In experiments on Cu (Fm-3m), the volume is 11.83 Å³/atom (diffraction).
Task: estimate the r2SCAN meta-GGA result for cubic Cu (Fm-3m, #225).
Answer: cell volume per atom 11.4 Å3/atom

Q: What does HSE06+D3(BJ)-ATM give for monoclinic NaOH (P21/m)?
A: The computed maximum bandgap in the neighbourhood of the Fermi energy is 4.826 eV and the computed highest occupied to lowest unoccupied eigenvalue gap is 4.826 eV.